Simulation summary

* NbTaTi2C4 in Cm: r2SCAN meta-GGA lattice constant a 5.406 Å, lattice constant b 3.122 Å, lattice constant c 10.32 Å, density 8.090 g/cm³, mean distance to the nearest neighbour 2.196 Å, mean distance from Nb to its 6 nearest neighbours 2.226 Å
* TaTiSi2 in Immm, neutral Ta_Ti defect, (010) biaxial strain ε = +1% (indexed on the ordered crystal's axes), 32 atoms per cell, elemental reference states: MACE-MPA-0 (machine-learned potential) formation energy 0.66 eV
* ordered Ga0.5Al1.5O3 in Cm, neutral Va_O defect (site 2 of 6), 30 atoms per supercell, pure elements as reference: DFT (PBE) formation energy 5.30 eV
* MgZnO2 in P3m1, (11-20) surface, 9.9 Å film: PBE+D3(BJ) ionization energy 5.78 eV
* indium arsenide, (110) surface slab, approximately 11 Å thick: SCAN electron affinity 4.18 eV
* rutile (titanium dioxide), (001) surface plane, 7.4 Å thin film: DFT (PBEsol) ionization energy 5.71 eV; vs experiment: ionisation energy 7.36 eV (single crystal, (001) face, photoelectron spectroscopy)
* fluorite-type cobalt disilicide in Fm-3m: SevenNet-l3i5 (machine-learned potential) formation energy -0.49 eV/atom; vs experiment: formation enthalpy -100 kJ/mol, or -0.36 eV/atom
* zinc-blende beryllium telluride: PET-OMAD-S (machine-learned potential) volume 22.1 Å³/atom
* TaNb3N4 in Imm2, (100) surface, 7.4 Å film: DFT (PBEsol) work function 4.06 eV
* NiCoB2(010) surface in Pmc21, 3.9 Å thin film: DFT (PBE) mean distance to the nearest neighbour 1.842 Å, distance between the film's outermost nuclei 2.493 Å, shortest distance between two atoms 1.693 Å
* SnPbSTe in R3m: PET-OMAD-S (machine-learned potential) volume 28.3 Å³/atom
* gallium-I: RPBE density of states within about 0.2 eV of the Fermi level 0.217 states/eV per atom, mean Fermi velocity 7.889 10⁵ m/s
* PdPtGe in P-62m: DFT (PBEsol) density 13.75 g/cm³, mean distance to the nearest neighbour 2.505 Å, lattice constant a 6.594 Å, lattice constant c 3.600 Å, mean distance from Ge to its 9 nearest neighbours 2.597 Å
* Al12CuRu in Amm2, Cd_Al defect (next to 9 Al and 2 Ru), substituted fraction x = 1/48: DFT (PBEsol) density of states within about 0.4 eV of the Fermi level 0.398 states/eV per atom
* CdCr2Se4 in I41/amd, Ti substituting for Cr, 1 in 8: r2SCAN meta-GGA substitution energy -1.02 eV
* monoclinic hafnium oxide: HSE06 hybrid DFT computed band gap 5.68 eV; vs experiment: band gap 6.0 eV (monoclinic, approximate)
* ordered Al0.5Ga0.5As in P3m1: GFN1-xTB (tight binding) volume 22.8 Å³/atom
* diamond cubic silicon(111) surface, d_slab = 12.6 Å, hydrogen termination: PW91 electron affinity 3.83 eV
* SnSi2(100) surface in I-4m2, d_slab = 4.1 Å, hydrogen termination: DFT-LDA ionization energy 4.93 eV
* Zr4Ca3BaO12 in P-42m: rSCAN (remark: doubtful: it includes the strain energy of another functional's geometry) energy of mixing from BaZrO3 and CaZrO3 in the I4/mcm structure 16.11 meV/atom
* Mg3P2O8 in R-3m: DFT (PBEsol) (remark: doubtful) hole mass (harmonic mean over directions) 2.338 m_e
* InNi2La2(100) surface in P4/mbm, 7.5 Å thin film: DFT (PBE) density of states within about 0.2 eV of the Fermi level 0.696 states/eV per atom
* ordered Ge0.5Si0.5O2(110) surface in I41md, 6.5 Å thin film: PBEsol+D3(BJ) computed band gap 2.91 eV
* Tl2Te5 in I4/m: PBE+D3(BJ) elastic constant C44 10.86 GPa, Poisson's ratio (Hill average) 0.229, longitudinal speed of sound in a polycrystal 2.360 km/s, transverse speed of sound in a polycrystal 1.399 km/s, elastic Debye temperature 141.4 K